{"compound": "YScInN₃", "space_group": "P3m1", "method": "DFT (PBE)", "bulk modulus [GPa]": 170}
{"compound": "WSiO₄", "space_group": "I4₁md", "method": "DFT (LDA)", "volume per atom [Å3/atom]": 9.2}
{"compound": "hcp Ru", "space_group": "P63/mmc", "system": "-2.4% biaxial strain in the (10-10) plane", "method": "DFT (PBE)", "minimum optical phonon frequency ω_min at the Γ point (imaginary modes negative) [1/cm]": 209.1}
{"compound": "Bi₂S₃ (bismuth(III) sulfide)", "system": "two-dimensional (2D) nanosheet", "method": "PBEsol+D3", "electron affinity (EA) [eV]": 5.29}
{"compound": "TiS (titanium(II) sulfide)", "space_group": "P-6m2", "method": "DFT (PBEsol)", "a-axis lattice constant [Å]": 3.222, "length of lattice vector c [Å]": 3.187, "ρ [g/cm^3]": 4.633, "mean nearest-neighbour distance [Å]": 2.449, "lab value": "a = 3.287, c = 3.21 Å (powder); TiS (rhombohedral, high temperature form): density 4.5 g/cm³"}
{"compound": "Na3Sb", "space_group": "Pmm2", "method": "SevenNet-l3i5 (machine-learned potential)", "volume per atom [Å3/atom]": 28.5, "lab value": "Na3Sb (P63/mmc): volume 29.48 Å³/atom (diffraction)"}
{"compound": "CsICl₂ (caesium dichloroiodide)", "space_group": "R-3m", "system": "shear strain of +3% between the [0001] and [1-100] directions", "method": "DFT (PBEsol)", "computed minimum vertical band gap [eV]": 2.484}
{"compound": "Al2CO", "space_group": "P-6m2", "method": "DFT (PBEsol)", "a-axis lattice constant [Å]": 3.454, "length of lattice vector c [Å]": 4.066, "ρ [g/cm^3]": 3.241, "mean nearest-neighbour distance [Å]": 1.994, "lab value": "Al2CO (wurtzite type, P63mc): density 3.09 g/cm³ (X-ray density, x-ray diffraction)"}
{"compound": "Sc4MnSi3", "space_group": "I4/mcm", "method": "DFT (PBE)", "largest on-site spin moment [μ_B]": 2.320}
{"compound": "h-boron nitride", "space_group": "P6₃/mmc", "system": "(0001) biaxial strain, ε = +3%", "method": "rev-vdW-DF2", "CBM effective mass [m₀]": 0.52}
{"compound": "Cs2NaAuCl6", "space_group": "I4/mmm", "system": "+2.4% biaxial strain in the (110) plane", "method": "DFT (PBEsol)", "harmonic mean of the directional hole effective masses [m₀]": 2.437}
{"compound": "Hf₃WO₈", "space_group": "P-4m2", "method": "DFT (r2SCAN)", "E_form [eV atom⁻¹]": -3.27}
{"compound": "SnSi3Ge4", "space_group": "Amm2", "system": "-2% biaxial strain in the (010) plane", "method": "DFT (PBEsol)", "volume per atom [Å3/atom]": 23.0}
{"compound": "InGa₃B₂P₆", "space_group": "P3m1", "method": "HSE06@PBE", "computed VBM–CBM gap [eV]": 0.88}
{"compound": "Li₂TaNbO₆", "space_group": "R-3", "method": "SevenNet-l3i5 (machine-learned potential)", "E_form [eV atom⁻¹]": -2.57}
{"compound": "Zn₂SeTe", "space_group": "R3m", "method": "mBJ", "computed minimum vertical band gap [eV]": 1.809, "lab value": "ZnSe0.5Te0.5 (alloy, F-43m): band gap 2.3 eV"}